Task: estimate the HISS result for TiNbSi2As2 (P4mm).
Answer: calculated E_gap 0.00 eV

Task: estimate the PBEsol result for K2BeGeTe4 (No. 82) (+1% biaxial strain in the (001) plane).
Answer: E_strain 0.907 meV atom⁻¹ and average in-plane stress (σ_xx + σ_yy)/2 (tensile > 0) 0.442 GPa

Q: What does MACE-MPA-0 (machine-learned potential) give for γ-CsPbI3 (No. 62) (+1% biaxial strain in the (001) plane)?
A: The cell volume per atom is 49.2 Å³/atom.
When unstrained CsPbI3 (Pnma) is measured, the volume is 47.46 Å³/atom (295 K, diffraction).

Task: estimate the PET-OMat-S+D3(BJ) (machine-learned potential) result for Sc4Y3N7 (Immm).
Answer: G_VRH 139.0 GPa, Young's modulus E in the Hill approximation 331.8 GPa, ν_VRH 0.194, v_L (polycrystal) 8.447 km s⁻¹, polycrystalline shear wave velocity 5.207 km s⁻¹ and elastic Debye temperature θ_D 735.0 K

Task: estimate the PET-MAD-S 1.6 (machine-learned potential) result for ordered SrGa1.5Al2.5 (No. 115).
Answer: bulk modulus B 54 GPa

Q: What does PBEsol give for MgSc2C (R-3m)?
A: The C13 is 16.91 GPa, the C33 is 123.0 GPa, the C44 is 23.55 GPa, the unscreened plasma energy averaged over polarisation directions is 3.164 eV, the intraband plasma energy for polarisation parallel to the basal plane is 3.812 eV and the c-axis Drude plasma frequency is 0.991 eV.

Q: What does PBEsol give for SrMg2CuGa (I4mm)?
A: The lowest q = 0 optical phonon frequency ν_opt (minus sign if imaginary) is 99.42 cm-1.

Q: What does HSE06 give for Be2CdSe2Te (Cmc21)?
A: The calculated E_gap is 2.49 eV.